distrontium germanide (No. 225) | DFT-PBEsol | Voigt–Reuss–Hill shear modulus: 17.58 GPa | E$_{Hill}$: 44.02 GPa | elastic stiffness constant C$_{11}$: 65.13 GPa | elastic stiffness constant C$_{12}$: 11.79 GPa | elastic stiffness constant C$_{44}$: 13.22 GPa
Ca$_{2}$Li$_{3}$Ga (No. 8) | DFT (r2SCAN) | volume: 25 Å3/atom
ordered Mg$_{0.5}$Hg$_{0.5}$S (No. 26) | DFT-PBEsol (remark: doubtful) | orientationally averaged electronic relative permittivity ε$_{r}$,∞: 6.204 | directionally averaged long-wavelength refractive index: 2.491
Mg$_{2}$LaYSc$_{2}$Pt$_{4}$ (No. 21) | AM05 (remark: doubtful: it includes the strain energy of another functional's geometry) | ΔH$_{f}$: -0.9 eV atom⁻¹
lithium peroxide (No. 136), at 12 GPa | RS-DDH | computed band gap E$_{g}$: 7.7 eV; vs measured: LiO (P63/mmc) at ambient pressure: optical gap = 3.0 eV (powder, 295 K, UV/Vis diffuse reflectance)
Zr2N2Se (P-3m1) | hybrid DFT (HSE06) (remark: doubtful: it includes the strain energy of another functional's geometry) | ΔH$_{f}$: -1.8 eV atom⁻¹
CoAgTe$_{4}$ (No. 10), at 1.5 GPa | DFT-PBEsol | computed band gap E$_{g}$: 0.0 eV
MgCd$_{2}$S$_{3}$ (No. 164), -1.5% biaxial strain in the (0001) plane, other dimensions held | PET-OMAD-S (machine-learned potential) | strain energy: 5.023 meV atom⁻¹ | direction-averaged in-plane stress σ$_{ip}$ (positive for tension): -2.928 GPa
Fe₆AlGaSi₄ (#139), uniaxial [001] strain of +1.5% | rMGGAC | density of states within about 0.4 eV of the Fermi energy: 0.530 states/eV per atom
SrPd$_{2}$As$_{2}$ (No. 139) | DFT (LDA) (remark: doubtful: it includes the strain energy of another functional's geometry) | ΔH$_{f}$: -0.8 eV atom⁻¹
InAsS (No. 11), +0.8% uniaxial strain along [100] | BEEF-vdW (remark: without LO-TO splitting) | highest phonon wavenumber at q = 0 (without LO–TO splitting): 277 cm^-1
Sr$_{3}$Sc$_{2}$Cu$_{2}$O$_{5}$Te$_{2}$ (No. 139) | DFT (r2SCAN) | volume: 17 Å3/atom
InAl$_{2}$PAs$_{2}$ (No. 119) | PET-MAD-S 1.6 (machine-learned potential) | lowest zone-center optical phonon frequency (negative if imaginary): 71.09 cm^-1
Ca$_{4}$PI$_{5}$ (No. 12) | hybrid DFT (HSE06) (remark: doubtful) | conduction-band effective mass: 0.62 m_e
Al$_{2}$B$_{3}$P$_{4}$As (No. 160) | hybrid DFT (HSE06) | computed band gap E$_{g}$: 1.1 eV
CoPd$_{2}$Si$_{6}$ (No. 164) | DFT-PBEsol | ΔH$_{f}$: -0.4 eV atom⁻¹
Sr2SnSiGe (Pm) | DFT (r2SCAN) (remark: without LO-TO splitting) | highest phonon wavenumber at q = 0 (without LO–TO splitting): 343 cm^-1
W$_{2}$P$_{3}$ (No. 187) | MACE-MPA-0 (machine-learned potential) | elastic stiffness constant C$_{44}$: 64.47 GPa | Poisson's ratio ν$_{H}$ in the Hill approximation: 0.340 | polycrystalline P-wave velocity: 5.805 km s⁻¹ | speed of sound (shear waves, polycrystal): 2.857 km s⁻¹ | elastic Debye temperature θ$_{D}$: 383.2 K
In$_{4}$AlSb$_{3}$P$_{2}$ (No. 8) | DFT (r2SCAN) | crystallographic density D$_{x}$: 5.073 g/cm³ | nearest-neighbor distance averaged over all atoms: 2.582 Å | a-axis length: 22.71 Å | unit-cell edge length b: 4.402 Å | lattice parameter c: 6.206 Å | β angle of the conventional unit cell: 105.5 °
molybdenum monocarbide (No. 63) | DFT-PBEsol | volume: 11 Å3/atom
HfSn$_{2}$ (No. 139), on the lattice of NbSn2 | hybrid DFT (HSE06) | computed band gap E$_{g}$: 0.0 eV
YAuInAl4 (P4/mmm), on the lattice of YRhInAl4 | MS-B86bl | density of states within about 0.2 eV of the Fermi energy: 0.298 states/eV per atom
Sc$_{3}$ZnC (No. 176) | PBEsol+U | volume: 18 Å3/atom
Sr$_{2}$Ni$_{2}$SiGe$_{5}$ (No. 38) | MACE-MPA-0 (machine-learned potential) | volume: 19 Å3/atom
YClI$_{2}$ (No. 12) | rVV10 | harmonic average of the effective mass of holes over crystal directions: 0.933 m_e | Voigt–Reuss–Hill shear modulus: 4.73 GPa | E$_{Hill}$: 12.45 GPa | ω$_{max}$(Γ) of the simulation cell: 247.2 cm^-1 | Poisson's ratio ν$_{H}$ in the Hill approximation: 0.316
Li$_{2}$ZnBr$_{2}$Cl$_{2}$ (No. 35) | SG4 | volume: 25 Å3/atom
CaLaIr (No. 156) | hybrid DFT (HSE06) | bulk elastic modulus: 28 GPa
CS$_{14}$ (No. 166), at 6 GPa | vdW-DF-cx | volume: 19 Å3/atom; vs measured: CS14 (R-3m) at ambient pressure: volume = 25.30 Å³/atom (diffraction)
Mg$_{2}$HgZnS$_{4}$ (No. 156) | WC | volume: 22 Å3/atom
MgZrIrCo (No. 216) | DFT-PBEsol | ΔH$_{f}$: -0.5 eV atom⁻¹
Mg2ZnO3 (I4/mmm), +2.4% uniaxial strain along [110] | DFT-PBEsol | volume: 10 Å3/atom
MgSeO (P213) | DFT-PBEsol | optical birefringence (extraordinary minus ordinary): 0.000